Simulation summary

r2SCAN+SOC run on Ga3SbNAs3 (Amm2) (remark: doubtful: it includes the strain energy of another functional's geometry) finished: formation energy = 0.04 eV/atom
TM run on BaCuAs2 (Cmcm) finished: density of states within about 0.2 eV of the Fermi level = 0.328 states/eV per atom
MACE-MPA-0 (machine-learned potential) run on SrCaAuBi (F-43m) finished: formation energy = -0.84 eV/atom
r2SCAN+rVV10 run on Ga3AsSb2 (P-4m2) (remark: doubtful: it includes the strain energy of another functional's geometry) finished: formation energy = -0.25 eV/atom
r2SCAN0 run on Mg5ZnO6 (P4/mmm), at 4.5 GPa finished: calculated smallest direct gap = 7.024 eV
r²SCAN run on monoclinic HfO2 (P21/c), at 6 GPa finished: elastic Debye temperature = 488.0 K [experiment: HfO2 (P21/c) at ambient pressure: Debye temperature 484 K (polycrystal, from elastic constants, from sonic-resonance elastic moduli)]
r2SCAN0 run on ScGaAl2N4 (P3m1), +1% uniaxial strain along [0001], other dimensions held finished: calculated smallest direct gap = 5.239 eV
r²SCAN run on yttrium nickelate (R-3c) finished: density of states within about 0.2 eV of the Fermi level = 0.347 states/eV per atom
LDA run on CoNi2Ga (P4/mmm) finished: density of states within about 0.2 eV of the Fermi level = 1.239 states/eV per atom, mean Fermi velocity = 1.882 10⁵ m/s, spin polarisation near the Fermi level = -70.97 %, largest spin moment on one atom = 1.222 μB
r²SCAN run on Cu7Si (Fm-3m), -1% axial strain in the [110] direction (remark: without LO-TO splitting) finished: highest zone-center phonon = 294 cm-1
r2SCAN+D3(BJ) run on Bi4TeSe5 (Cm) finished: density = 7.498 g/cm³, mean distance to the nearest neighbour = 2.911 Å, lattice constant a = 20.03 Å, lattice constant b = 4.181 Å, lattice constant c = 7.237 Å, β of the conventional cell = 97.00 °
HSE06+BSE run on InNbF6 (Fm-3m) finished: binding energy of the lowest direct exciton = 1.775 eV
PBEsol run on Ti2Pt2GePb (R3m) finished: bulk modulus = 149 GPa
rVV10 run on TiPt2Se3Te3 (P3m1) finished: density of states within about 0.2 eV of the Fermi level = 0.351 states/eV per atom, shear modulus (Hill average) = 26.07 GPa, Young's modulus (Hill average) = 66.05 GPa, elastic constant C11 = 121.5 GPa, elastic constant C12 = 38.78 GPa, elastic constant C13 = 28.76 GPa
PET-OMat-S (machine-learned potential) run on chalcopyrite BeGeN2, ε_biax = +2.4% in the (001) plane finished: volume = 9.7 Å³/atom
HSEsol run on MgCd3SeTe3 (P3m1), -0.75% axial strain in the [11-20] direction finished: calculated band gap = 1.34 eV
PBEsol run on ZrTiAg (I4mm) finished: density of states within about 0.2 eV of the Fermi level = 0.738 states/eV per atom, mean Fermi velocity = 3.185 10⁵ m/s, shear modulus (Hill average) = 45.86 GPa, Young's modulus (Hill average) = 121.8 GPa, elastic constant C11 = 179.2 GPa, elastic constant C12 = 62.55 GPa
SevenNet-l3i5 (machine-learned potential) run on CaLa2ZrO6 (R3) finished: lowest optical phonon at the zone centre (negative if imaginary) = 109.3 cm⁻¹
r²SCAN run on Ta2MoWN4 (Amm2) finished: density = 13.86 g/cm³, mean distance to the nearest neighbour = 2.194 Å, lattice constant a = 2.869 Å, lattice constant b = 5.805 Å, lattice constant c = 10.04 Å, mean distance from Mo to its 6 nearest neighbours = 2.223 Å
r²SCAN run on Mg2HgZn3Te6 (P3m1), same cell size and shape as Cd2HgZn3Te6 finished: lowest optical phonon at the zone centre (negative if imaginary) = 19.67 cm⁻¹
rev-vdW-DF2 run on Ti3S2Se4 (P-3m1) finished: elastic constant C33 = 44.79 GPa, elastic constant C44 = 15.82 GPa, Poisson's ratio (Hill average) = 0.225
HSE06 run on SrPbZnO2ICl (Cm) finished: mean distance from the Zn site to its 2 nearest neighbours = 1.834 Å
HSE06 run on AgF2H (P63/mmc), strained +3% in shear between [1-100] and [0001] finished: calculated smallest direct gap = 3.596 eV
HSE06 run on ZrAuAl (F-43m), ε_biax = +2% in the (001) plane finished: calculated band gap = 0.70 eV
PBEsol run on Na4AuHCl2 (P2/m) finished: formation energy = -0.90 eV/atom
r2SCAN+D3(BJ) run on Hf2TiTe6 (P-3m1) finished: density = 7.333 g/cm³, mean distance to the nearest neighbour = 2.842 Å, lattice constant a = 3.905 Å, lattice constant c = 20.07 Å, mean distance from the Te site to its 3 nearest neighbours = 2.842 Å
HSE06 run on Nb6SnBi (Pm-3) finished: bulk modulus = 177 GPa
PET-MAD-S 1.6+D3(BJ) (machine-learned potential) run on Ca3At2I4 (P-1) finished: formation energy = -1.95 eV/atom
r²SCAN run on cubic perovskite SrFeO3 (Pm-3m), -1.5% biaxial strain in the (110) plane finished: density = 5.799 g/cm³, mean distance to the nearest neighbour = 2.050 Å, shortest distance from O to its first shell of neighbours = 1.885 Å, longest distance from O to its first shell of neighbours = 1.907 Å, strain normal to the (110) plane = 0.772 % [experiment: unstrained SrFeO3 (perovskite, Pm-3m): density 5.488 g/cm³ (from unit-cell volume)]
HISS run on CdZnSe2 (P3m1) finished: calculated band gap = 2.07 eV [experiment: CdZnSe2 (alloy, F-43m): band gap 2.1 eV (experimental value quoted from Adachi's 2009 compilation)]
PBEsol run on aluminium orthovanadate (Fd-3m) finished: hole mass (harmonic mean over directions) = 1.403 m_e, shear modulus (Hill average) = 51.17 GPa, Young's modulus (Hill average) = 141.2 GPa, Poisson's ratio (Hill average) = 0.380
PBEsol run on Ir2C (Pnnm) finished: lowest optical phonon at the zone centre (negative if imaginary) = 82.35 cm⁻¹